Compound	Space group	Method	Average volume per atom [A^3/atom]	experimental value
bismuth telluride	#186	r2SCAN+D4	35.6	Bi2Te3 (R-3m): volume = 33.95 Å³/atom (diffraction)
Zr11C10O2	P-3m1	r²SCAN	12.9	-
CaNdAlO4	#62	HSE	14.6	-
Cu6Ga2Al	#189	GGA-PBEsol	12.4	-
AcZrO2N	#62	GGA-PBEsol	14.4	-
chalcopyrite-type zinc germanium phosphide	-	r²SCAN	19.9	volume = 20.05 Å³/atom (diffraction)
BiOS	#139	r2SCAN+rVV10	18.6	-
KSc4As3Te2	R-3m	r²SCAN	24.7	-
SrEr2Se4	#62	r2SCAN+rVV10	26.8	-
RhV7S14	#147	r²SCAN	17.3	-
WRu	#12	r²SCAN	14.8	-
Zn2Fe7O12	I41/amd	r2SCAN+U	10.8	-
Cu3TaPdTe4	#215	r2SCAN+rVV10	24.3	-
LiNd3CuHf(SO4)4(TeO3)4	#1	r2SCAN+U	13.7	-
CaAgP	#194	GGA-PBEsol	20.2	CaAgP (P-62m): volume = 19.93 Å³/atom (diffraction)
MoTc7As15Te	#6	optB88-vdW	18.3	-
Tc3Ni	P63/mmc	r²SCAN	13.2	-
In5Ga2N7	#4	r²SCAN	14.2	-
Cs3GeTe3	#15	r2SCAN+rVV10	43.5	volume = 43.44 Å³/atom (diffraction)
Sc2Te3	R-3m	r2SCAN+rVV10	30.0	Sc2Te3 (Fddd): volume = 29.41 Å³/atom (298 K, diffraction)
Y2PtSb2	#160	r²SCAN	26.7	-
Sc2Hf3	Cmcm	GGA-PBEsol	22.2	-
NaLi11Cu6Sn6	#156	r2SCAN+rVV10	15.6	-
NaLiSrZnAs2	#156	r2SCAN+rVV10	20.6	-
Zr3Pb2N2	#164	r²SCAN	19.2	-
LiTa2O4N	#63	r²SCAN	12.4	-
RbInAs	#14	r2SCAN+rVV10	32.6	-
ordered Sr2.5Ca0.5Fe2O6	#38	r2SCAN+U	13.7	-
ordered Ba0.5Sr0.5NiO3	#187	r2SCAN+rVV10	12.4	-
WPoO6	#148	r2SCAN+U	12.9	-
Ca2ScGaO5	#62	HSE	13.0	-
Cu5S3	#194	r²SCAN	16.5	-